Simulation summary

Task: estimate the r²SCAN+D3(BJ) result for a 2D sheet of Mo<sub>2</sub>S<sub>3</sub>Se (Pm) (1-layer).
Answer: E<sub>f</sub> -0.90 eV per atom

Q: What does PBE give for a (100) surface slab of WMoSi<sub>4</sub> (approximately 8 Å in thickness, {001}-oriented in the parent tetragonal frame, aluminum in place of the outermost silicon)?
A: The mean nearest-neighbour (NN) spacing is 2.607 Å, the thickness between the outermost atoms is 6.624 Å and the minimum distance d<sub>min</sub> from a substitution site to any atom in the rest of the slab is 2.635 Å.

Task: estimate the PET-OMat-S (machine-learned potential) result for V<sub>2</sub>MoRu (Fm-3m).
Answer: mean atomic volume 14.0 Å³ per atom

Task: estimate the PBE result for a neutral Mn interstitial in MnGa4 (Im-3m) (30-atom cell).
Answer: largest displacement of a host atom 0.059 Å

Task: estimate the HSE06 result for a (11-20)-oriented Al<sub>2</sub>NP surface (P3m1) (6.9 Å thick film).
Answer: electron affinity χ 3.40 eV

Task: estimate the PBEsol result for CoCu<sub>3</sub> (Pmmm).
Answer: mean atomic volume 11.2 Å³ per atom

Q: What does PBEsol give for a (11-20)-oriented PtAg<sub>3</sub>Cu<sub>4</sub> surface (R3m) (6.8 Å thick film)?
A: The γ<sub>surf</sub> is 1.48 J m-2.

Task: estimate the PET-MAD-S 1.6 (machine-learned potential) result for the (111) surface of cubic SrF2 (Fm-3m) (10.0 Å film).
Answer: γ<sub>surf</sub> 0.45 J m-2
Experimentally, it has a surface energy of 0.42 J/m² (single crystal, (111) face, cleavage).

Task: estimate the LDA result for a (11-20)-oriented Al<sub>5</sub>P<sub>4</sub>As surface (R3m) (3.9 Å thick film).
Answer: electron affinity χ 4.12 eV

Task: estimate the PBEsol result for HfMoN2 (P-6m2).
Answer: mean atomic volume 10.5 Å³ per atom

Task: estimate the PBEsol result for LiMnPO<sub>4</sub> (I-4).
Answer: maximum spin magnetic moment on a single atom 3.957 μ_B
In the lab, LiMnPO4 (olivine, Pnma) shows an ordered moment of 4.29 μB (for Mn).

Task: estimate the PBEsol result for CoRu (P4/mmm) (remark: doubtful).
Answer: magnetization M 0.18 Bohr magnetons per atom